formula; symmetry; case; method; result; expt.
ZrNb7; No. 10; -; SevenNet-0 (machine-learned potential); lowest optical phonon at the zone centre (negative if imaginary) 54.63 cm⁻¹; -
SrPbSbI; No. 160; -; optB88-vdW; calculated smallest direct gap 1.368 eV; -
LaScTiBiO6; No. 6; under an applied pressure of 4 GPa; RPBE; volume 14.5 Å³/atom; -
alpha-quartz SiO2; P3221; +1% uniaxial strain along [0001]; AM05; volume 12.4 Å³/atom; unstrained SiO2 (P3121): volume = 12.58 Å³/atom (diffraction)
Si4CGe3; No. 38; -; LDA; volume 17.6 Å³/atom; -
CoAgCu; Imm2; -; SevenNet-0 (machine-learned potential); bulk modulus 116 GPa; -
Pb2BiNbO6; No. 123; -; PBE; density of states at the Fermi level 0.188 states/eV per atom; -
GaAl5P3As3; No. 156; -; r²SCAN; volume 21.7 Å³/atom; -